First-principles data

Q: What does r2SCAN give for AgCd$_{2}$AlTe$_{4}$ in No. 121 (at p = 1.5 GPa)?
A: The atomic volume is 31.9 Å³/atom.

Q: What does PBEsol give for MgCdPbZnSe$_{4}$ in No. 82?
A: The atomic volume is 28.2 Å³/atom.

Q: What does LDA give for Be$_{4}$SeTe$_{3}$ in No. 115 (at p = 4 GPa)?
A: The atomic volume is 19.1 Å³/atom.

Q: What does PBEsol give for PtTe$_{2}$ in No. 164 (-2.4% (0001) biaxial strain) (remark: doubtful: it relaxed to a cell whose proportions differ from the given one's by over 8%)?
A: The atomic volume is 23.8 Å³/atom.
In the lab, unstrained PtTe2 (P-3m1) shows a volume of 24.43 Å³/atom (diffraction).

Task: estimate the PBEsol result for LaNiCuGa in No. 160.
Answer: atomic volume 18.3 Å³/atom

Q: What does PET-MAD-S 1.6+D3(BJ) (machine-learned potential) give for SiSn in P63mc?
A: The atomic volume is 27.0 Å³/atom.

Q: What does r2SCAN+rVV10 give for GeP in No. 160?
A: The atomic volume is 22.0 Å³/atom.
When GeP (C2/m) is measured, the volume is 20.75 Å³/atom (90 K, diffraction).

Task: estimate the PET-OMat-S (machine-learned potential) result for Sc$_{2}$Se$_{3}$ in No. 71.
Answer: atomic volume 24.8 Å³/atom

Q: What does PBEsol give for PbZn$_{3}$S$_{2}$Se$_{2}$ in No. 6?
A: The atomic volume is 23.7 Å³/atom.

Q: What does HSE06+D3 give for Si$_{2}$STe$_{3}$ in No. 8?
A: The atomic volume is 35.1 Å³/atom.

Task: estimate the r2SCAN+SOC result for ScZn2 in P-3m1.
Answer: atomic volume 16.7 Å³/atom

Q: What does PET-OMat-S (machine-learned potential) give for K$_{3}$Rh$_{3}$TeSe$_{5}$ in No. 8?
A: The atomic volume is 24.3 Å³/atom.